Computed values

Compound & Space group & System & Method & Remark & Result & experimental value \\
\hline
O$_3$Y$_2$ & P$\bar{3}$m1, trigonal & on the lattice of Gd2O3 & GGA-PBE & - & mean nearest-neighbor separation 2.321 Å; average distance from the Y site to its 7 nearest neighbors 2.426 Å & - \\
Au$_2$Cd$_3$Ni$_3$ & Pmmm, orthorhombic & - & SevenNet-l3i5 (machine-learned potential) & - & VRH shear modulus G 30.97 GPa; Young's modulus (Voigt–Reuss–Hill average) 85.83 GPa & - \\
Pb2SiGe3 & Cm & +3.6% uniaxial strain along [001] & GGA-PBEsol & - & lattice parameter a 14.17 Å; b 4.210 Å; c 6.297 Å; crystal density 6.512 g/cm³; mean nearest-neighbor separation 2.534 Å; minimum first-shell distance around Ge 2.418 Å & - \\
Nb$_2$ReTi & P2/m, monoclinic & -1.2% biaxial strain in the (001) plane & PET-OMAD-S (machine-learned potential) & - & total energy per atom referenced to zero strain 3.370 meV per atom; mean in-plane stress σ$_∥$ (positive = tensile) -2.824 GPa & - \\
H$_6$HgPb$_2$ & I4/mmm, tetragonal & - & GGA-PBEsol & - & crystal density 9.542 g/cm³; mean nearest-neighbor separation 2.095 Å; lattice parameter a 4.208 Å; c 12.21 Å; mean distance between the H site and its first-shell neighbors 2.332 Å & - \\
Cd2MnNb2O8 & C2/c & - & PBE+U & - & lattice parameter a 19.80 Å; b 6.340 Å; c 5.442 Å; lattice angle β of the conventional cell 91.40 ° & - \\
Li$_2$S$_4$ScTa & P2/m, monoclinic & +3% uniaxial strain along [010] & GGA-PBE & - & V/N 17.2 Å3/atom & - \\
N$_2$NbTi & C2/m, monoclinic & +1.6% uniaxial strain along [100] & r²SCAN & - & density of states N(E) averaged over approximately E$_F$ ± 0.4 eV 0.408 states/eV per atom & - \\
wurtzite CdSe & P63mc & +1.6% biaxial strain in the (11-20) plane & PET-OMAD-S (machine-learned potential) & - & total energy per atom referenced to zero strain 3.027 meV per atom; mean in-plane stress σ$_∥$ (positive = tensile) 1.113 GPa & - \\
AlNi & P$\bar{6}$m2, hexagonal & - & GGA-PBE & - & V/N 12.6 Å3/atom & AlNi (Pm-3m): volume = 11.96 Å³/atom (diffraction) \\
cubic InP & F$\bar{4}$3m, cubic & -3% uniaxial strain along [110] & PET-OMat-S (machine-learned potential) & - & lowest ω$_{opt}$(Γ) (< 0 if imaginary) 286.4 cm⁻¹ & - \\
ordered Ta$_{0.2}$Nb$_{0.8}$ & Fmmm, orthorhombic & - & GGA-PBEsol & - & density of states N(E) averaged over approximately E$_F$ ± 0.2 eV 1.483 states/eV per atom & - \\
Al$_2$Co$_4$NbTi & Pmm2, orthorhombic & - & r²SCAN+rVV10 & - & density of states N(E) averaged over approximately E$_F$ ± 0.2 eV 0.833 states/eV per atom & - \\
Hg$_3$Sb$_2$ & Pn$\bar{3}$m, cubic & - & PBE+D4 & doubtful: it includes the strain energy of another functional's geometry & ΔH$_f$ 0.29 eV/atom & - \\
Fe$_5$Hf$_4$Ni$_3$ & P6$_3$/mmc, hexagonal & - & GGA-PBE & - & V/N 13.9 Å3/atom & - \\
O$_6$PbSnSrTi & R3m, rhombohedral & - & GGA-PBE & - & lattice parameter a 5.702 Å; c 14.07 Å; crystal density 7.010 g/cm³; mean nearest-neighbor separation 2.130 Å; minimum first-shell distance around Sr 2.791 Å; first-shell Sr bond distance (max.) 2.939 Å & - \\
CoCuRu & I4mm, tetragonal & - & LAK & doubtful: it includes the strain energy of another functional's geometry & ΔH$_f$ 0.26 eV/atom & - \\
Co3Au3Sn2 & P-6m2 & +1.5% biaxial strain in the (0001) plane & PET-OMat-S (machine-learned potential) & - & V/N 16.6 Å3/atom & - \\
BaCa$_2$PbS & P4/mmm, tetragonal & - & GGA-PBE & - & lowest ω$_{opt}$(Γ) (< 0 if imaginary) -55.13 cm⁻¹ & - \\
CuInOTe & Pmm2, orthorhombic & on the lattice of ScCuOTe & WC & doubtful & density of states N(E) averaged over approximately E$_F$ ± 0.2 eV 0.286 states/eV per atom & - \\
ordered GaTe$_{0.25}$Se$_{0.5}$S$_{0.25}$ & - & 2D sheet & LDA & - & m$_e$* 0.21 m₀ & - \\
Pt$_3$S$_2$Se$_3$Te & - & 2D sheet, +1% biaxial strain in its plane & PBE0@PBE & - & valence band maximum below the vacuum level 6.50 eV & - \\
ordered MgGe$_{0.5}$Si$_{0.5}$N$_2$ & Pc, monoclinic & +2.25% uniaxial strain along [100], other dimensions held & LDA & - & total energy per atom referenced to zero strain 5.209 meV per atom; uniaxial stress σ (positive in tension) 6.930 GPa & - \\
rutile NbO$_2$ & P4$_2$/mnm, tetragonal & - & GGA-PBEsol & - & crystal density 5.967 g/cm³; c 2.884 Å & density = 5.9 g/cm³ (rutile type), a = 4.84, c = 2.99 Å (rutile type, powder) \\
AlNbO$_6$Pb$_2$ & Pmm2, orthorhombic & - & GGA-PBE & - & V/N 12.7 Å3/atom & - \\
SSeZr & P3m1, trigonal & +2.4% uniaxial strain along [11-20] & PBE+D3(BJ) & - & lowest ω$_{opt}$(Γ) (< 0 if imaginary) 112.5 cm⁻¹ & - \\
NPSr$_2$Tl$_2$ & Pmmm, orthorhombic & at 0.5 GPa & GGA-PBE & - & density of states N(E) averaged over approximately E$_F$ ± 0.2 eV 0.465 states/eV per atom & - \\
In$_2$Ni$_3$Sb$_2$ & C2/m, monoclinic & +1.5% biaxial strain in the (001) plane & PET-OMat-S (machine-learned potential) & - & V/N 18.7 Å3/atom & - \\
Ba$_2$FeO$_6$Ta & P4/mmm, tetragonal & - & LDA & - & ΔH$_f$ -3.16 eV/atom & - \\
AlAs$_2$Ga$_2$P & Cm, monoclinic & -2% biaxial strain in the (001) plane & GGA-PBE & - & m$_e$* 0.36 m₀ & - \\
Ag2PdPbO4 & I-4m2 & - & GGA-PBE & - & density of states N(E) averaged over approximately E$_F$ ± 0.2 eV 0.455 states/eV per atom & - \\
ReSSe & P$\bar{3}$m1, trigonal & - & vdW-DF-cx & - & bulk modulus 57 GPa & - \\